{"formula": "ordered Sn₀.₅Ge₀.₅C₄", "sg": "Cm", "xc": "DFT-r2SCAN", "mean atomic volume [Å^3/atom]": 8.5}
{"formula": "intermetallic NbPd", "sg": "P4/mmm", "xc": "PET-MAD-S 1.6 (machine-learned potential)", "mean atomic volume [Å^3/atom]": 16.1}
{"formula": "CoAu8", "sg": "I4/mmm", "xc": "DFT-r2SCAN", "remark": "not the ground state", "mean atomic volume [Å^3/atom]": 17.0}
{"formula": "HfAgGe₂ (hafnium silver germanide)", "sg": "P4/nmm", "xc": "DFT-r2SCAN", "mean atomic volume [Å^3/atom]": 17.7}
{"formula": "Pt6Ni5Al", "sg": "C2/m", "xc": "PET-OMat-S (machine-learned potential)", "mean atomic volume [Å^3/atom]": 13.5}
{"formula": "Li₄SnPbS₄Se₂", "sg": "Cm", "xc": "DFT-HSE06", "mean atomic volume [Å^3/atom]": 23.8}
{"formula": "K₂HOBr", "sg": "P2₁/m", "xc": "DFT-r2SCAN", "mean atomic volume [Å^3/atom]": 22.9}
{"formula": "rock-salt lead sulfide", "xc": "DFT-r2SCAN", "mean atomic volume [Å^3/atom]": 26.7, "expt.": "volume = 26.15 Å³/atom (diffraction)"}
{"formula": "intermetallic TaCo₄Al₃", "sg": "I4/mmm", "xc": "EAM (force field)", "mean atomic volume [Å^3/atom]": 13.6}
{"formula": "ordered In₀.₅Al₀.₅Se₀.₈₇₅S₀.₁₂₅", "sg": "Pm", "xc": "rev-vdW-DF2", "mean atomic volume [Å^3/atom]": 26.8}
{"formula": "CaMg₂CdTe₂Se₂", "sg": "I4/mmm", "xc": "DFT (LDA)", "mean atomic volume [Å^3/atom]": 24.1}
{"formula": "intermetallic Ir₂Cu₃Al₃", "sg": "P3m1", "xc": "SevenNet-0 (machine-learned potential)", "mean atomic volume [Å^3/atom]": 14.6}